Calculated properties

Cd$_3$O$_2$S in Cc | hybrid DFT (HSE06) | theoretical least direct gap: 1.15 eV | theoretical band gap with spin-orbit coupling: 1.15 eV | density: 5.90 g/cm³ | energy above competing phases: 52 meV/atom
ZnGa4As4S in Cm | hybrid DFT (HSE06) | theoretical least direct gap: 1.60 eV
Be$_3$H$_2$F$_4$ in C2 | r²SCAN+rVV10 | theoretical least direct gap: 7.09 eV
As$_2$Te$_2$S in R-3m | hybrid DFT (HSE06) | theoretical least direct gap: 1.11 eV
HgAl$_2$Si$_3$As$_4$ in C2 | r²SCAN+rVV10 | theoretical least direct gap: 1.70 eV
pyrite-type ZnSe$_2$ | hybrid DFT (HSE06) | theoretical least direct gap: 1.93 eV
K$_2$ReN$_3$ in Cmcm | hybrid DFT (HSE06) | theoretical least direct gap: 1.51 eV
Cu3AsS3 in R3c | hybrid DFT (HSE06) | theoretical least direct gap: 2.49 eV [measured: Cu3AsS3 (I-43m): band gap 1.0 eV (approximate)]
MgMnS$_2$ in Pmn2$_1$ | hybrid DFT (HSE06) | theoretical least direct gap: 3.72 eV
BiInSe in Pnma | r²SCAN+rVV10 | theoretical least direct gap: 0.96 eV
ordered Mg$_{0.25}$Hg$_{0.5}$Cd$_{0.25}$Se in I-42m | hybrid DFT (HSE06) | theoretical least direct gap: 1.13 eV
MnPtO$_3$ in R-3 | r²SCAN+U | theoretical least direct gap: 1.67 eV
BaPb$_2$F$_6$ in Immm | hybrid DFT (HSE06) | theoretical least direct gap: 6.30 eV | theoretical band gap with spin-orbit coupling: 5.45 eV
monoclinic As$_2$Se$_3$ | hybrid DFT (HSE06) | theoretical least direct gap: 2.25 eV [measured: As2Se3 (phase not stated): smallest direct gap 2.0 eV (single crystal, 300 K, optical absorption)]
Zn2VN3 in Cmc21 | hybrid DFT (HSE06) | theoretical least direct gap: 2.53 eV [measured: Zn2VN3 (alloy, P63mc): band gap 2.15 eV (film, optical transmittance edge)]
Sr2CoSbO6 in P-1 | r²SCAN+U | theoretical least direct gap: 1.68 eV | theoretical band gap with spin-orbit coupling: 1.64 eV
SrLa2Se2S2 in I212121 | hybrid DFT (HSE06) | theoretical least direct gap: 2.82 eV | density: 5.42 g/cm³ | energy above competing phases: 25 meV/atom
KCaBrCl$_4$ in Pnma | HSEsol | theoretical least direct gap: 3.51 eV | theoretical band gap with spin-orbit coupling: 3.43 eV | density: 2.17 g/cm³ | energy above competing phases: 46 meV/atom
CaMnSiS$_4$ in Pmn2$_1$ | DFT (r2SCAN) | theoretical least direct gap: 2.38 eV
hexagonal BaAl2O4 in P63 | hybrid DFT (HSE06) | theoretical least direct gap: 5.85 eV [measured: optical gap 6.5 eV (roughly, at 10 K, by ultraviolet excitation spectroscopy, on a powder)]
Ca2Hf3O8 in C2/m | r²SCAN0 | theoretical least direct gap: 7.14 eV | density: 6.80 g/cm³ | energy above competing phases: 66 meV/atom
LaB$_3$O$_6$ in P2$_1$ | hybrid DFT (HSE06) | theoretical least direct gap: 7.22 eV | density: 5.02 g/cm³ | energy above competing phases: 17 meV/atom [measured: LaB3O6 (C2/c): density 4.219 g/cm³ (single crystal, calculated from X-ray cell)]
ordered CaSn$_{0.5}$Si$_{0.5}$O$_2$I$_{0.5}$Br$_{0.5}$ in P-1 | hybrid DFT (HSE06) | theoretical least direct gap: 4.47 eV | theoretical band gap with spin-orbit coupling: 4.22 eV
GaVO$_2$(OH)$_2$ in C2/m | hybrid DFT (HSE06) | theoretical least direct gap: 3.29 eV
Cs5SnAs2P in P21/c | hybrid DFT (HSE06) | theoretical least direct gap: 1.37 eV | theoretical band gap with spin-orbit coupling: 1.26 eV
K$_3$AgAl$_4$O$_8$ in P2$_1$/c | hybrid DFT (HSE06) | theoretical least direct gap: 3.86 eV
RbMn$_4$O$_8$ in Cm | hybrid DFT (HSE06) | theoretical least direct gap: 2.20 eV
LiBe$_2$BO$_4$ in Pmn2$_1$ | hybrid DFT (HSE06) | theoretical least direct gap: 9.86 eV
Ra2HfSi2O8 in P4bm | hybrid DFT (HSE06) | theoretical least direct gap: 5.99 eV | theoretical band gap with spin-orbit coupling: 5.79 eV
PrWN3 in Pna21 | r²SCANh (remark: 4f levels left out) | theoretical least direct gap: 1.81 eV | theoretical band gap with spin-orbit coupling: 1.79 eV
Pd$_3$SnO$_8$ in P2$_1$/c | hybrid DFT (HSE06) | theoretical least direct gap: 1.78 eV
Ag$_3$Cd$_3$Ga$_{11}$Te$_{20}$ in P1 | hybrid DFT (HSE06) | theoretical least direct gap: 0.80 eV